Computed values

Au3VSe4 in P-43m, +0.75% (110) biaxial strain by GGA-PBEsol -> atomic volume 26.5 Å³/atom
LiLaTe2 in P-3m1 by GW (G₀W₀@r2SCAN) -> theoretical minimum direct energy gap 2.377 eV
MgHf2Au3 in P4/mmm, at a pressure of 5 GPa by GGA-PBEsol (remark: without LO-TO splitting) -> highest phonon wavenumber at q = 0 (without LO–TO splitting) 262 1/cm
Cu2InGaSe4 in I-4, under uniaxial strain of +1% in the [110] direction by GGA-PBEsol -> atomic volume 22.8 Å³/atom
silicon carbide in Pnnm by r2SCAN50 -> theoretical minimum direct energy gap 5.329 eV; vs lab value: SiC (cubic, F-43m): smallest direct gap = 6.0 eV (300 K)
K3RbGe2As4 in Cm, under uniaxial strain of -1% in the [100] direction by r²SCAN (remark: without LO-TO splitting) -> highest phonon wavenumber at q = 0 (without LO–TO splitting) 272 1/cm
Ag2LiAsSe4 in I-4 by SevenNet-0 (machine-learned potential) (remark: without LO-TO splitting) -> highest phonon wavenumber at q = 0 (without LO–TO splitting) 262 1/cm
K2AcAlSe4 in P2/m by r²SCAN -> atomic volume 29.7 Å³/atom
Pd5In2Cu in I4/mmm by SevenNet-0 (machine-learned potential) -> elastic stiffness c44 51.10 GPa, ν_VRH 0.382, speed of sound (longitudinal, polycrystalline) 4.178 km/s, speed of sound (shear waves, polycrystal) 1.827 km/s, Debye temperature derived from elastic moduli 242.7 K
MgZn4O5 in I4/mmm by HSE06+BSE -> refractive index at 589 nm including excitonic effects 2.103
SrZrPd2 in P4/mmm by r²SCAN -> cell length a 3.451 Å, lattice parameter c 7.420 Å, calculated density 7.359 g cm⁻³, mean distance to the closest neighbouring atom 2.955 Å, shortest Zr–neighbor distance in the first coordination shell 2.824 Å, first-shell Zr bond distance (max.) 2.824 Å
YV2Ga2 in I4/mmm, at 10 GPa by HISS (remark: without LO-TO splitting) -> highest phonon wavenumber at q = 0 (without LO–TO splitting) 304 1/cm
MoIr7 in Fm-3m by PBEsol+DMFT -> theoretical electronic band gap 0.00 eV
LaGaF6 in R-3 by SevenNet-l3i5 (machine-learned potential) (remark: doubtful; without LO-TO splitting) -> highest phonon wavenumber at q = 0 (without LO–TO splitting) 613 1/cm
CdSc2ZrO in P4/mmm by HSE -> bulk modulus 116 GPa
indium vanadate in Cmcm, under uniaxial strain of -1.6% in the [100] direction by r²SCAN -> cell length a 5.653 Å, cell parameter along the b axis 8.593 Å, lattice parameter c 6.685 Å, calculated density 4.699 g cm⁻³, mean distance to the closest neighbouring atom 1.774 Å, shortest V–neighbor distance in the first coordination shell 1.659 Å; vs lab value: InVO4 (Cmcm): a = 5.765, b = 8.542, c = 6.592 Å (diffraction, on the paper's own axes); unstrained InVO4 (phase not stated): density = 4.61 g/cm³ (crystalline phase)
D022 hafnium trialuminide by GGA-PBEsol -> DOS within ~0.2 eV of EF 0.320 states/eV per atom, ⟨vF⟩ 6.422 10⁵ m/s
Cd2Zn2SeS3 in C2 by GGA-PBEsol -> electron effective mass 0.12 m_0
CaBa4Se3S2 in Cm by r²SCAN (remark: without LO-TO splitting) -> highest phonon wavenumber at q = 0 (without LO–TO splitting) 217 1/cm
Ca4Mg4SnGe3 in I4mm by optB86b-vdW (remark: doubtful: it includes the strain energy of another functional's geometry) -> formation energy from the elements -0.59 eV/atom
Pt2AuCu in P4/mmm by OFR2 (remark: doubtful: it includes the strain energy of another functional's geometry) -> formation energy from the elements -0.03 eV/atom
NaO in C2/m by HSE -> theoretical minimum direct energy gap 4.125 eV
TiSi3C4 in Amm2, +1% (001) biaxial strain by HSE -> theoretical electronic band gap 2.38 eV
Sn2Pb3Se6 in C2 by r²SCAN (remark: without LO-TO splitting) -> highest phonon wavenumber at q = 0 (without LO–TO splitting) 164 1/cm